Computed values

compound & symmetry & system & method & remark & result & observed \\
\hline
Zr3S5Se & R3 & - & rVV10 & without LO-TO splitting & ω$_{max}$(Γ) 305 cm⁻¹ & - \\
SiB & #160 & - & MS-PBEl & - & volume 10.5 Å³ per atom & - \\
yttrium iron silicide YFe$_2$Si$_2$ & #139 & - & PBEsol+SOC & - & theoretical band gap 0.00 eV & - \\
Cd$_4$SeO$_3$ & #215 & - & PET-OMat-S (machine-learned potential) & - & transverse sound velocity v$_t$ of the polycrystalline aggregate 1.580 km/s; Debye temperature Θ$_D$ from the average sound velocity 197.4 K & - \\
intermetallic TiCr$_5$ & #12 & -0.8% (010) biaxial strain & r2SCAN & - & electronic DOS in a window of about ±0.2 eV centered on the Fermi energy 0.611 states/eV per atom; E$_{strain}$ 1.758 meV/atom; mean in-plane stress σ$_∥$ (positive = tensile) -2.829 GPa & - \\
intermetallic Mn$_2$Sn & #129 & - & HSE06 & doubtful & volume 20.0 Å³ per atom & Mn2Sn (P63/mmc): volume = 15.48 Å³/atom (diffraction) \\
RuRh & P4/nmm & - & HSE06 & - & theoretical band gap 0.00 eV & - \\
lanthanum rhodium platinum boride LaRh$_2$PtB & #123 & - & r2SCAN-L & - & formation energy from the elements -0.76 eV/atom & - \\
intermetallic ZrCuPdAl & #216 & - & PBEsol & - & min. optical phonon freq. at Γ (imag. as negative) 106.7 cm⁻¹; e-ph coupling constant 0.565; electronic mean free path at T = 300 K 4.159 nm & - \\
hafnium platinum gallium antimonide Hf$_2$Pt$_2$GaSb & #122 & - & mTASK & - & theoretical band gap 1.36 eV & - \\
zinc monoxide & #186 & +1% biaxial strain in (11$\bar{2}$0), no Poisson relaxation & PET-MAD-S 1.6 (machine-learned potential) & - & E$_{strain}$ 2.330 meV/atom; mean in-plane stress σ$_∥$ (positive = tensile) 3.126 GPa & - \\
intermetallic HfTaRh$_2$ & #2 & - & WC & - & electronic DOS in a window of about ±0.4 eV centered on the Fermi energy 0.670 states/eV per atom & - \\